How well do first-principles methods describe CsTbZnSe3 (Cmcm)?

Volume. In the lab it is 29.93 Å³/atom (153 K, diffraction). Calculations give 29.7 Å³/atom with r2SCAN+rVV10, 29.59 Å³/atom with HSEsol and 31.06 Å³/atom with HSE06 hybrid DFT.

Density. In the lab it is 5.493 g/cm³ (orthorhombic, 153 K, X-ray density). Calculations give 5.56 g/cm³ with HSEsol, 5.54 g/cm³ with r2SCAN+rVV10 and 5.29 g/cm³ with HSE06 hybrid DFT.